First-principles data

YAu<sub>2</sub>Al<sub>2</sub> in No. 12, no spin by DFT-r2SCAN => average volume per atom 20.6 Å^3/atom
Cs<sub>2</sub>V<sub>2</sub>Br<sub>5</sub>F in No. 38 by r²SCAN+U => average volume per atom 31.2 Å^3/atom
Fe<sub>2</sub>TiCl<sub>6</sub> in No. 12 by r²SCAN+U+rVV10 => average volume per atom 22.0 Å^3/atom
DyPt2Ga in P63/mmc by DFT-PBE => average volume per atom 19.0 Å^3/atom
iron selenide (FeSe) in No. 129 by DFT-r2SCAN => average volume per atom 22.3 Å^3/atom; vs lab value: volume = 19.66 Å³/atom (295 K, diffraction)
NiAs-type rhodium monotelluride by DFT-PBE => average volume per atom 20.4 Å^3/atom; vs lab value: volume = 19.51 Å³/atom (diffraction)
Sr<sub>2</sub>PI in No. 166 by HSEsol => average volume per atom 33.6 Å^3/atom
KNbB2O6 in P1 by r²SCAN+rVV10 => average volume per atom 13.6 Å^3/atom
potassium pyrocarbonate (K<sub>2</sub>C<sub>2</sub>O<sub>5</sub>) in No. 5 by r²SCANh => average volume per atom 14.2 Å^3/atom
SrMo2O4 in P2/c by r²SCAN+U => average volume per atom 14.4 Å^3/atom
MnNiCuAl in F-43m by DFT-r2SCAN => average volume per atom 12.4 Å^3/atom
Ra<sub>2</sub>BaPoO<sub>6</sub> in No. 225 by DFT-r2SCAN => average volume per atom 18.8 Å^3/atom
orthorhombic bismuth metasilicate in No. 36 by DFT-PBE => average volume per atom 14.6 Å^3/atom
MgRuAs in No. 129 by DFT-r2SCAN => average volume per atom 17.0 Å^3/atom
Na<sub>2</sub>Mo<sub>5</sub>O<sub>4</sub>N<sub>5</sub> in No. 123 by DFT-PBE => average volume per atom 12.1 Å^3/atom
ZrGeTe in No. 62 by DFT-r2SCAN => average volume per atom 22.0 Å^3/atom; vs lab value: ZrGeTe (P4/nmm): volume = 21.42 Å³/atom (diffraction)